DFT results

crystal & symmetry & system & functional & remark & result & lab value \\
\hline
AuCsKP & Ama2, No. 40 & fixed RbKAuP cell & HSE06 hybrid DFT & - & computed minimum direct band gap 1.642 eV & - \\
La4Zr4BiPb3 & I4mm & - & HSE06 hybrid DFT & - & computed band gap 0.00 eV & - \\
nickel diselenide & P$\bar{3}$m1, No. 164 & +2.4% isotropic strain within the (0001) plane & HSE06+D3(BJ) & - & computed band gap 0.00 eV & - \\
Ge$_{3}$S$_{2}$Se$_{6}$Sn & Pm, No. 6 & - & rVV10 & without LO-TO splitting & highest Γ-point phonon frequency 289 1/cm & - \\
Ga$_{2}$S$_{2}$Se$_{2}$Sr & Cccm, No. 66 & - & r²SCAN+D4 & - & enthalpy of formation -1.33 eV per atom & - \\
Ca$_{2}$IrPdZn & Cm, No. 8 & - & DFT (PBEsol) & - & near-Fermi-level density of states (DOS, window half-width ≈ 0.4 eV) 0.382 states/eV per atom & - \\
NNi$_{8}$ & Fm$\bar{3}$m, No. 225 & - & DFT (PBEsol) & - & lowest zone-center optical phonon frequency (negative if imaginary) 114.4 1/cm & - \\
InLu$_{3}$Ru$_{2}$ & P4/mmm, No. 123 & - & PET-MAD-S 1.6 (machine-learned potential) & - & frequency of the highest optical mode at Γ in the computed cell 181.7 1/cm & - \\
BeMgSe$_{2}$ & I$\bar{4}$2d, No. 122 & - & DFT-LDA & - & enthalpy of formation -0.99 eV per atom & - \\
Sc4HfZrCo6 & I4/mmm & - & r2SCAN meta-GGA & - & volume per atom 15.8 Å³ per atom & - \\
Sn5Si2C & P3m1 & - & SevenNet-0 (machine-learned potential) & doubtful: it relaxed to a cell whose proportions differ from the given one's by over 8% & enthalpy of formation 0.41 eV per atom & - \\
PdSSnTe$_{3}$ & Cm, No. 8 & - & DFT-LDA & - & computed band gap 0.00 eV & - \\
FeO$_{6}$V$_{3}$ & R3, No. 146 & - & r2SCAN meta-GGA & - & volume per atom 10.0 Å³ per atom & - \\
pyrite platinum pernitride & - & - & MACE-MPA-0 (machine-learned potential) & - & volume per atom 9.8 Å³ per atom & - \\
AlCo$_{2}$Ni & P4/mmm, No. 123 & - & r2SCAN meta-GGA & - & near-Fermi-level density of states (DOS, window half-width ≈ 0.2 eV) 0.653 states/eV per atom; Fermi velocity averaged over the Fermi surface 2.565 10⁵ m/s; DOS spin polarization near E$_{F}$ -62.32 %; largest atomic spin magnetic moment 1.683 μ_B & - \\
indium sulfide & C2/m, No. 12 & +3% isotropic strain within the (001) plane & DFT (PBEsol) & - & volume per atom 23.8 Å³ per atom & unstrained In2S3 (R-3c): volume = 21.83 Å³/atom (diffraction) \\